Ti3Zn2N2 (No. 164), (01-13) face by r2SCAN meta-GGA -> surface formation energy 1.48 J/m²
TiMoSb (No. 139), (001) face by r2SCAN meta-GGA -> non-dissociative H2O adsorption energy with the r2SCAN functional -0.82 eV
BaSrBi6 (Cm) by r2SCAN+rVV10 -> magnetization M 0.00 Bohr magnetons per atom
PrNi2Sb2 (No. 129), (100) face, no spin by r2SCAN meta-GGA -> work function Φ 4.07 eV
Cu2Nb3O10 (Pbcn) by r2SCAN meta-GGA (remark: the magnetic order is undecided) -> maximum local magnetic moment 0.89 μB, saturation magnetisation μ_0M_s 0.21 T, absolute spin polarisation at the Fermi level 100 %, ferromagnetic stabilization energy relative to the lowest competing magnetic order 0.2 meV per magnetic atom
Hf2Ti2RuIr3 (No. 38) by OFR2 -> enthalpy of formation -0.88 eV atom⁻¹
GaP6N11 (Cm) by r2SCAN+rVV10 -> volumetric mass density 3.80 g/cm^3, decomposition energy ΔEd (compound minus competing phases) -35 meV/atom, atomisation energy per atom 4.81 eV atom⁻¹
Ga12O17 (No. 12), (100) face by r2SCAN meta-GGA (remark: on (100), O next to Ga, H to Ga and O) -> energy barrier for H2O dissociation from the molecularly adsorbed state with the chosen functional 0.22 eV, transition-state energy for H2O dissociation with the trial's functional -0.65 eV
MnTa2(P2O7)3 (No. 14) by r2SCAN+U -> average volume per atom 13.6 A^3/atom
CuZn2Al (No. 25) by r2SCAN meta-GGA -> enthalpy of formation -0.06 eV atom⁻¹
Ti2NbAl3 (No. 65), (151) face by r2SCAN meta-GGA -> surface formation energy 2.01 J/m²
MgZnHf2N4 (No. 160) by HSE06 hybrid DFT -> calculated E_gap 2.22 eV
CaMn(BO3)2 (No. 148) by HSE06 hybrid DFT -> calculated Eg (direct) 4.00 eV, volumetric mass density 3.53 g/cm^3, decomposition energy ΔEd (compound minus competing phases) 25 meV/atom
Ca6MnO8 (No. 225) by HSE06 hybrid DFT -> average volume per atom 13.7 A^3/atom
Ba2CoO4 (No. 14) by r2SCAN+U -> average volume per atom 17.0 A^3/atom [experiment: volume = 16.64 Å³/atom (293 K, diffraction)]
CaAg9Au17 (No. 44) by r2SCAN meta-GGA -> volumetric mass density 15.13 g/cm^3, decomposition energy ΔEd (compound minus competing phases) 44 meV/atom, atomisation energy per atom 3.30 eV atom⁻¹, electronic density of states at the Fermi level N(EF) 0.26 per eV per atom
PbMg2ZrO6 (R3), neutral O vacancy by r2SCAN meta-GGA -> M_tot(with vacancy) − M_tot(pristine) 0.00 μB
SnGe9 (No. 13), (011) face by r2SCAN+rVV10 -> surface formation energy 1.16 J/m²
TlIn7P8 (No. 111) by evGW0 -> calculated E_gap 1.20 eV
LaTi2Bi2O2 (P4/nmm) by r2SCAN+rVV10 (remark: the magnetic order is undecided) -> magnetization M 0.12 Bohr magnetons per atom
GeAs (germanium arsenide) (No. 15) by r2SCAN meta-GGA -> average volume per atom 26.8 A^3/atom
Ni5ZnIn2N2 (No. 139) by revTPSS -> magnetization M 0.00 Bohr magnetons per atom
Ni2AsTe (No. 187) by r2SCAN meta-GGA -> rigidity modulus 39 GPa, elastic modulus (E) 107 GPa
Tl2Cr3O12 (No. 14) by r2SCAN+U -> rigidity modulus 15 GPa, elastic modulus (E) 36 GPa
LaScGe (No. 139) by DFT (PBEsol) -> volumetric mass density 5.72 g/cm^3, decomposition energy ΔEd (compound minus competing phases) 9 meV/atom, electronic density of states at the Fermi level N(EF) 1.35 per eV per atom
RbScAl4CSe6 (No. 216) by r2SCAN+rVV10 -> average volume per atom 22.9 A^3/atom
SrLaAlTiO6 (No. 99) by HSE06 hybrid DFT -> calculated Eg (direct) 3.57 eV
NiPt4Cu (P3m1) by r2SCAN meta-GGA -> average volume per atom 14.1 A^3/atom
Al8V7O24(BO3)F (P1) by HSE06 hybrid DFT -> average volume per atom 11.3 A^3/atom
HfCu4Ag (No. 216), (110) face by r2SCAN meta-GGA -> surface formation energy 1.94 J/m²
HfSb (No. 63) by r2SCAN meta-GGA -> average volume per atom 23.7 A^3/atom
TiS2 (titanium disulfide) (No. 166) by r2SCAN+rVV10 -> enthalpy of formation -1.48 eV atom⁻¹ [experiment: TiS2 (P-3m1): formation enthalpy = -1.406 eV/atom (powder, thermochemical tables of Kubaschewski et al.)]